Computed values

Crystal & Symmetry & System & Functional & Volume [Å^3/atom] & measured \\
\hline
V2 W3 Zr2 & R-3m & - & DFT-PBEsol & 16.2 & - \\
Sc3N2 & P-3m1 & +1.5% biaxial strain in the (0001) plane & DFT-PBEsol & 14.1 & - \\
La1 Mo10 Sc1 & I4/mmm & - & DFT-r2SCAN & 17.0 & - \\
CsK2TlCl4 & P2/m & +1.6% biaxial strain in the (001) plane & DFT-r2SCAN & 34.9 & - \\
rock-salt PbSe & Fm-3m & -2.4% [111] uniaxial strain & DFT-r2SCAN & 29.2 & unstrained PbSe (Fm-3m): volume = 28.45 Å³/atom (120 K, diffraction) \\
SrNiZn2 & R3m & - & DFT-r2SCAN & 20.9 & - \\
C3 Sc4 & I-43d & - & SevenNet-l3i5 (machine-learned potential) & 13.5 & - \\
ordered Sc$_{0.5}$Al$_{0.5}$N & I4$_{1}$/amd & - & DFT-PBEsol & 9.9 & - \\
Ag2 As1 S3 & Imm2 & under biaxial strain of -1.5% in the (100) plane & optB88-vdW & 22.4 & - \\
Al1 B1 P2 & P3m1 & pressurized to 5 GPa & DFT-r2SCAN & 15.3 & - \\
As1 Ca1 N1 & P2$_{1}$/m & - & DFT-HSE06 & 18.3 & - \\
Ca2 Co3 Zn1 & R-3m & - & MACE-MPA-0 (machine-learned potential) & 16.5 & - \\
GeSi3 & P-6m2 & - & PET-MAD-S 1.6 (machine-learned potential) & 20.8 & - \\
Ga4 Mn3 Re1 Si4 & I4mm & - & SOGGA11 & 13.5 & - \\
Ba2 Cd1 O6 Sb1 & Fm-3m & - & DFT-r2SCAN & 14.9 & - \\
BaPtGaSn2 & I4mm & - & PET-OMat-S (machine-learned potential) & 26.0 & - \\
Ca1 Ge1 N1 & P4/nmm & +1% [001] uniaxial strain & HISS & 15.7 & - \\
ZnSiN2 & I-42d & +0.5% biaxial strain in the (001) plane & DFT-r2SCAN & 10.3 & - \\
ordered InP$_{0.25}$Sb$_{0.75}$ & Amm2 & - & DFT-r2SCAN & 32.7 & - \\
CdSb-type ZnAs & - & -1.6% [010] uniaxial strain & DFT-PBEsol & 18.9 & unstrained ZnAs (Pbca): volume = 19.46 Å³/atom (100 K, diffraction) \\
Ag1 Pd1 Ti2 & P4/mmm & - & DFT-r2SCAN & 16.0 & - \\
InSb & P4/nmm & - & rVV10 & 30.4 & InSb (F-43m): volume = 33.85 Å³/atom (diffraction) \\
N6 Ti1 Y3 Zr2 & C2/m & - & DFT-PBEsol & 12.4 & - \\
InSb3SeTe5 & R3m & - & r²SCAN+D3(BJ) & 31.4 & - \\